Task: estimate the r²SCAN+U result for K2MnV2O7 (P-421m).
Answer: calculated band gap 2.5 eV

As measured, La1 Rb1 S2 (R-3m) has a band gap of 3.84 eV (doped, band edge in photoluminescence excitation).
Q: What does r²SCAN+rVV10 give for La1 Rb1 S2 (R-3m, No. 166)?
A: The calculated band gap is 2.9 eV.